Computed values

Mg₆CoNi₂ (space group P2), (001) biaxial strain, ε_∥ = +2%, ε_⊥ = 0 / DFT-PBE / density of states within about 0.4 eV of the Fermi level: 0.664 states/eV per atom / spin polarisation near the Fermi level: -28.20 % / largest spin moment on one atom: 1.049 μB
In₂PBi (space group R3m), under uniaxial strain of -2.4% in the [11-20] direction / PET-MAD-S 1.6 (machine-learned potential) / volume: 31.3 Å³/atom
MnI2 (space group C2/m), +1.6% uniaxial strain along [010], other dimensions held / DFT (LDA) / theoretical band gap: 0.96 eV [experimental value: MnI2 (P-3m1): band gap 4.4 eV (film, 1 layer, scanning tunnelling microscopy and spectroscopy)]
CaTiCo₁₀ (space group P6/mmm), biaxial ε_∥ = -4.5%, (0001) plane / PET-OMat-S (machine-learned potential) / volume: 12.3 Å³/atom
Au (space group Im-3m) / r2SCAN+rVV10 (remark: doubtful) / mean Fermi velocity: 14.83 10⁵ m/s
InAl₂P₃ (space group Pmm2), ε = +3% along [010], all other strain components zero / GFN1-xTB (tight binding) / energy relative to the unstrained cell: 7.244 meV/atom / uniaxial stress, positive in tension: 3.310 GPa
2H-gallium antimonide, (0001) biaxial strain, ε_∥ = +3.6%, ε_⊥ = 0 / PET-MAD-S 1.6+D3(BJ) (machine-learned potential) / energy relative to the unstrained cell: 27.92 meV/atom / mean in-plane stress, positive in tension: 4.046 GPa
Sc2Ge2O5 (space group P-3m1) / rVV10 / theoretical band gap: 1.06 eV
ScTi₃Al₁₂ (space group P4mm) / DFT-PBE / formation energy: -0.41 eV/atom
Zn3MoN4 (space group Pmc21) / DFT-r2SCAN / volume: 12.5 Å³/atom [experimental value: Zn3MoN4 (Pmn21): volume 12.33 Å³/atom (295 K, diffraction)]
CoZnV₂O₇ (space group C2) / DFT-r2SCAN / magnetic moment: 0.00 μB/atom
Ge₃Si₃N₈ (space group Cc), biaxial ε_∥ = +3%, (001) plane / DFT-PBEsol / lattice constant a: 8.254 Å / lattice constant b: 14.29 Å / lattice constant c: 5.680 Å / density: 4.108 g/cm³ / mean distance to the nearest neighbour: 1.781 Å / shortest distance from N to its first shell of neighbours: 1.743 Å
Zn₂SeTe (space group R3m) / HSE06@PBE / theoretical band gap: 1.23 eV [experimental value: ZnSe0.5Te0.5 (alloy, F-43m): band gap 2.12 eV]
CdHgCl₄ (space group C2/m) / RPBE / electron effective mass: 0.45 m_e
Al₃P₂As (space group P3m1) / DFT-PBE / volume: 21.8 Å³/atom
Sr2HfTiO6 (space group Amm2), -2.4% biaxial strain in the (010) plane, other dimensions held / DFT-PBEsol / hole mass (harmonic mean over directions): 1.206 m_e / mean in-plane stress, positive in tension: -10.48 GPa